| crystal | space group | system | measured | theory | remark | result |
|---|---|---|---|---|---|---|
| wurtz-stannite MgCu2SiSe4 | - | strained +2.25% in shear between [010] and [100] | - | HSE | - | calculated minimum direct band gap 2.108 eV |
| rhombohedral In5AlSb6 | R3, No. 146 | - | - | HSE | - | calculated minimum direct band gap 0.573 eV |
| zinc-blende cadmium selenide | F-43m, No. 216 | +2% uniaxial strain parallel to [110] | unstrained CdSe (zincblende, F-43m): band gap 1.7 eV (300 K) | HSE | - | calculated minimum direct band gap 1.442 eV |
| Ga5P4Sb | R3m | at 1.5 GPa | - | vdW-DF-C09 | doubtful: the gap is so narrow that the bands may be crossed or inverted | calculated minimum direct band gap 0.021 eV |
| KLi2PS4 | I-42m | - | - | HSE | - | calculated minimum direct band gap 3.594 eV; G_VRH 17.37 GPa; polycrystalline Young's modulus (Hill) 43.72 GPa; elastic constant C11 58.48 GPa; elastic constant C12 26.10 GPa; elastic constant C13 19.12 GPa |
| rhombohedral thallium tin triiodide | R-3, No. 148 | - | - | r²SCAN | - | calculated minimum direct band gap 2.354 eV |
| tetragonal Sn4GeS5 | I4, No. 79 | - | - | DD-RSH-CAM | - | calculated minimum direct band gap 0.608 eV |
| rhombohedral YAuS2 | R-3m, No. 166 | - | - | DSH | - | calculated minimum direct band gap 4.101 eV |
| tetragonal Cs2NaNbSe4 | I-42m, No. 121 | - | - | GGA-PBEsol | - | calculated minimum direct band gap 1.731 eV |
| ε-indium monoselenide | - | under 4 GPa | InSe (P-6m2) at ambient pressure: band gap 1.31 eV (4 K, near-band-edge photoluminescence peak) | HSEsol | - | calculated minimum direct band gap 1.190 eV |
| monoclinic Cu2CdSnSeTe3 | Cm, No. 8 | uniaxially strained by +3% along [010], zero transverse strain | - | HISS | - | calculated minimum direct band gap 0.969 eV; strain energy per atom 6.746 meV atom⁻¹; σ_uniaxial (tensile > 0) 2.453 GPa |
| RbMgTlF4 | I4mm | +1.2% biaxial strain in the (001) plane | - | PBE0+SOC | - | calculated minimum direct band gap 5.878 eV |